NdCd (Pm-3m): theory against experiment

### Lattice constant a
| source | value | notes |
|---|---|---|
| GGA-PBEsol | 3.805 Å | calculated |
| measured | 3.819 Å | CsCl type, 298 K |
| measured | 3.82 Å | powder X-ray diffraction |